Compound, Space group, Case, observed, Functional, Result
ordered Si0.5Ge0.5, No. 44, biaxially strained by -2% in the (001) plane, -, GFN1-xTB (tight binding), lowest optical phonon at the zone centre (negative if imaginary) 49.88 cm⁻¹
CdBeSeTe, No. 156, -, -, MACE-MPA-0 (machine-learned potential), lowest optical phonon at the zone centre (negative if imaginary) 52.91 cm⁻¹
Na2CoSiO4 (sodium cobalt orthosilicate), No. 12, -, -, PET-OMat-S (machine-learned potential), lowest optical phonon at the zone centre (negative if imaginary) 174.7 cm⁻¹
Cd2MgMoO6, I4/m, -, -, DFT (PBE), lowest optical phonon at the zone centre (negative if imaginary) -154.3 cm⁻¹; mean electronic relative permittivity 6.706; long-wavelength refractive index (mean over directions) 2.590
ZrSnS4, -, "nanosheet, uniaxial strain of +2% in the sheet plane, transverse to the shortest primitive vector, no Poisson relaxation", -, DFT (PBE), lowest optical phonon at the zone centre (negative if imaginary) 26.45 cm⁻¹
rhombohedral barium metatitanate, No. 160, "(10-10) biaxial strain, ε_∥ = +1.6%, ε_⊥ = 0", -, DFT (PBE), lowest optical phonon at the zone centre (negative if imaginary) 141.1 cm⁻¹
t-zirconium(IV) oxide, -, -, -, vdW-DF-cx, lowest optical phonon at the zone centre (negative if imaginary) 115.0 cm⁻¹
Ti3AlN, Pm-3m, at 6 GPa, -, DFT (PBEsol), lowest optical phonon at the zone centre (negative if imaginary) 129.4 cm⁻¹
Ta2O5, Pmmn, +0.75% biaxial strain in the (001) plane, -, DFT (PBEsol), lowest optical phonon at the zone centre (negative if imaginary) 11.32 cm⁻¹
YAlO3 (yttrium monoaluminate), No. 155, -, -, MACE-MPA-0 (machine-learned potential), lowest optical phonon at the zone centre (negative if imaginary) 129.1 cm⁻¹
ordered Ga0.5Al0.5N, No. 123, "ε_[001] = -1%, uniaxial", "Ga0.5Al0.5N (alloy, P63mc): electronic permittivity = 4.4 (film, in the basal plane, infrared ellipsometry)", DFT (PBE), lowest optical phonon at the zone centre (negative if imaginary) 214.3 cm⁻¹; mean electronic relative permittivity 6.614
In2Sn, Fm-3m, -, -, DFT (PBEsol), lowest optical phonon at the zone centre (negative if imaginary) 92.19 cm⁻¹
ordered Ge0.3Si0.7, No. 160, -, -, MACE-MPA-0 (machine-learned potential), lowest optical phonon at the zone centre (negative if imaginary) 59.63 cm⁻¹
BAs, P63/mmc, "+3% biaxial strain in the (0001) plane, other dimensions held", -, GFN1-xTB (tight binding), lowest optical phonon at the zone centre (negative if imaginary) -164.4 cm⁻¹
Li2CuClBr2, P3m1, -, -, PET-OMat-S (machine-learned potential), lowest optical phonon at the zone centre (negative if imaginary) -52.66 cm⁻¹
ordered InP0.5As0.5, No. 115, biaxially strained by +0.75% in the (001) plane, -, DFT (LDA), lowest optical phonon at the zone centre (negative if imaginary) 57.12 cm⁻¹
In6NSb5, No. 115, -, -, PET-OMat-S (machine-learned potential), lowest optical phonon at the zone centre (negative if imaginary) 24.94 cm⁻¹
BaSrHfSnO6, No. 131, -, -, DFT (PBEsol), lowest optical phonon at the zone centre (negative if imaginary) -130.1 cm⁻¹
In2GaAlN4, No. 6, -, -, PET-OMat-S (machine-learned potential), lowest optical phonon at the zone centre (negative if imaginary) 96.16 cm⁻¹
ordered Ge0.25Si0.75O2, No. 71, "(010) biaxial strain, ε_∥ = +3%, ε_⊥ = 0", -, PET-OMat-S (machine-learned potential), lowest optical phonon at the zone centre (negative if imaginary) 86.42 cm⁻¹
CoPdAgIn, No. 216, pressure: 4 GPa, -, PET-OMat-S (machine-learned potential), lowest optical phonon at the zone centre (negative if imaginary) 115.9 cm⁻¹
ordered In0.5Sc0.5N, No. 115, lattice fixed to that of InGaN2, -, PET-OMAD-S (machine-learned potential), lowest optical phonon at the zone centre (negative if imaginary) 127.8 cm⁻¹
ordered PbS0.25Se0.75, No. 25, -, -, rev-vdW-DF2, lowest optical phonon at the zone centre (negative if imaginary) 14.62 cm⁻¹
LaB5P, No. 99, -, -, MACE-MPA-0 (machine-learned potential), lowest optical phonon at the zone centre (negative if imaginary) 154.3 cm⁻¹
wurtzite mercury(II) sulfide, -, -, -, PET-MAD-S 1.6 (machine-learned potential), lowest optical phonon at the zone centre (negative if imaginary) 21.98 cm⁻¹
Sc3Ga3WO12, R3, -, -, PET-MAD-S 1.6+D3(BJ) (machine-learned potential), lowest optical phonon at the zone centre (negative if imaginary) 103.3 cm⁻¹
ordered In0.8Al0.2As, No. 160, -, -, MACE-MPA-0 (machine-learned potential), lowest optical phonon at the zone centre (negative if imaginary) 30.79 cm⁻¹
NbP (niobium monophosphide), No. 109, "ε_[001] = +3%, uniaxial", -, optB88-vdW, lowest optical phonon at the zone centre (negative if imaginary) 170.4 cm⁻¹
AgCuTa2S6, Cmmm, -, -, PET-MAD-S 1.6 (machine-learned potential), lowest optical phonon at the zone centre (negative if imaginary) -118.6 cm⁻¹
AlB2-type HfB2, P6/mmm, +1.6% uniaxial strain along [0001], -, DFT (PBEsol), lowest optical phonon at the zone centre (negative if imaginary) 440.9 cm⁻¹
CaZrGa2Si2, No. 44, -, -, PET-OMat-S (machine-learned potential), lowest optical phonon at the zone centre (negative if imaginary) -28.33 cm⁻¹
Ti3InN4, No. 221, -, -, MACE-MPA-0 (machine-learned potential), lowest optical phonon at the zone centre (negative if imaginary) 103.8 cm⁻¹